{"compound": "Ca₂CuO₃", "space_group": "No. 71", "method": "HSE06", "remark": "without LO-TO splitting", "highest zone-center phonon frequency [cm⁻¹]": 649, "expt.": "highest zone-centre phonon 670 cm⁻¹ (powder, FTIR transmission)"}